Computed values

As measured, unstrained Ge (4-layer polytype, P63/mmc) has a highest zone-centre phonon of 299 cm⁻¹ (powder, Raman).
Q: What does Tersoff (force field) give for 2H-germanium (-2% [1-100] uniaxial strain) (remark: without LO-TO splitting)?
A: The highest phonon wavenumber at q = 0 (without LO–TO splitting) is 342 cm⁻¹.

Task: estimate the DFT (PBEsol) result for orthorhombic ZrCoZn (Imma) (remark: without LO-TO splitting).
Answer: highest phonon wavenumber at q = 0 (without LO–TO splitting) 325 cm⁻¹

As measured, BP (zinc blende, F-43m) has a highest zone-centre phonon of 794 cm⁻¹ (300 K, Raman scattering).
Task: estimate the HSE06 hybrid DFT result for wurtzite BP (P63mc) (remark: without LO-TO splitting).
Answer: highest phonon wavenumber at q = 0 (without LO–TO splitting) 839 cm⁻¹

Q: What does LDA+U give for tetragonal KNa<sub>2</sub>VO<sub>4</sub> (I-42m) (remark: without LO-TO splitting)?
A: The highest phonon wavenumber at q = 0 (without LO–TO splitting) is 833 cm⁻¹.

Q: What does DFT (PBEsol) give for orthorhombic ordered K<sub>0.5</sub>Li<sub>0.5</sub>CuBr<sub>2</sub> (I222) (remark: without LO-TO splitting)?
A: The highest phonon wavenumber at q = 0 (without LO–TO splitting) is 304 cm⁻¹.

Q: What does DFT (PBEsol) give for rhombohedral NaSrTeI (R3m) (remark: without LO-TO splitting)?
A: The highest phonon wavenumber at q = 0 (without LO–TO splitting) is 155 cm⁻¹.

Q: What does EAM (force field) give for monoclinic Pt<sub>2</sub>AgAu (P2/m) (remark: without LO-TO splitting)?
A: The highest phonon wavenumber at q = 0 (without LO–TO splitting) is 193 cm⁻¹.

Q: What does DFT (PBEsol) give for HfNH (F-43m) (remark: without LO-TO splitting)?
A: The highest phonon wavenumber at q = 0 (without LO–TO splitting) is 1184 cm⁻¹.

Q: What does r2SCAN meta-GGA give for tetragonal ordered Ge<sub>0.125</sub>Si<sub>0.875</sub>C (P-4m2) (remark: without LO-TO splitting)?
A: The highest phonon wavenumber at q = 0 (without LO–TO splitting) is 957 cm⁻¹.

Q: What does LDA+U give for rhombohedral MgCaO<sub>2</sub> (R-3m) (remark: without LO-TO splitting)?
A: The highest phonon wavenumber at q = 0 (without LO–TO splitting) is 528 cm⁻¹.

Q: What does PET-OMat-S (machine-learned potential) give for tetragonal In<sub>2</sub>GaSb<sub>3</sub> (I-4m2) (remark: without LO-TO splitting)?
A: The highest phonon wavenumber at q = 0 (without LO–TO splitting) is 190 cm⁻¹.

Task: estimate the HSE06 hybrid DFT result for orthorhombic CoB (cobalt monoboride) (Pnma) (remark: without LO-TO splitting).
Answer: highest phonon wavenumber at q = 0 (without LO–TO splitting) 729 cm⁻¹

Task: estimate the DFT (PBEsol) result for MgAgCl3 (R-3) (+1.5% biaxial strain in the (0001) plane) (remark: without LO-TO splitting).
Answer: highest phonon wavenumber at q = 0 (without LO–TO splitting) 284 cm⁻¹

Task: estimate the DFT (PBEsol) result for tetragonal NaLi<sub>2</sub>BN<sub>2</sub> (I4/mmm) (remark: doubtful; without LO-TO splitting).
Answer: highest phonon wavenumber at q = 0 (without LO–TO splitting) 1714 cm⁻¹

Task: estimate the r2SCAN meta-GGA result for rhombohedral W<sub>2</sub>GaC (R3m) (remark: without LO-TO splitting).
Answer: highest phonon wavenumber at q = 0 (without LO–TO splitting) 678 cm⁻¹

Task: estimate the r2SCAN meta-GGA result for D022 VPd3 (I4/mmm) (+4.5% shear strain between [100] and [001]) (remark: without LO-TO splitting).
Answer: highest phonon wavenumber at q = 0 (without LO–TO splitting) 220 cm⁻¹

Task: estimate the PET-MAD-S 1.6 (machine-learned potential) result for V2Ag (Fmmm) (remark: without LO-TO splitting).
Answer: highest phonon wavenumber at q = 0 (without LO–TO splitting) 316 cm⁻¹

Q: What does r2SCAN meta-GGA give for In2Ga4NP4As (P1) (-1% biaxial strain in the (100) plane) (remark: without LO-TO splitting)?
A: The highest phonon wavenumber at q = 0 (without LO–TO splitting) is 554 cm⁻¹.

Experimentally, unstrained NiTiO3 (R-3) has a highest zone-centre phonon of 705 cm⁻¹ (powder, Raman spectroscopy).
Task: estimate the DFT (PBEsol) result for ilmenite nickel titanium oxide (-1% [0001] uniaxial strain) (remark: not the ground state; without LO-TO splitting).
Answer: highest phonon wavenumber at q = 0 (without LO–TO splitting) 660 cm⁻¹

Q: What does DFT (PBEsol) give for monoclinic ordered WAl<sub>0.5</sub>Ga<sub>0.5</sub>S<sub>4</sub> (Cm) (under +6.75% shear between [010] and [100]) (remark: without LO-TO splitting)?
A: The highest phonon wavenumber at q = 0 (without LO–TO splitting) is 443 cm⁻¹.

Q: What does PET-OMat-S (machine-learned potential) give for BaIrNiCu (R3m) (+1.6% biaxial strain in the (0001) plane) (remark: without LO-TO splitting)?
A: The highest phonon wavenumber at q = 0 (without LO–TO splitting) is 211 cm⁻¹.

Q: What does DFT (PBEsol) give for orthorhombic ordered Rb<sub>0.5</sub>Li<sub>0.5</sub>Br (Immm) (remark: without LO-TO splitting)?
A: The highest phonon wavenumber at q = 0 (without LO–TO splitting) is 371 cm⁻¹.

Task: estimate the HSE06 hybrid DFT result for tetragonal CsRbGeCl<sub>4</sub> (I4mm) (+2% strain along [110], no Poisson relaxation) (remark: without LO-TO splitting).
Answer: highest phonon wavenumber at q = 0 (without LO–TO splitting) 213 cm⁻¹

Task: estimate the r2SCAN+D3(BJ) result for trigonal TiReSSe<sub>3</sub> (P3m1) (remark: without LO-TO splitting).
Answer: highest phonon wavenumber at q = 0 (without LO–TO splitting) 390 cm⁻¹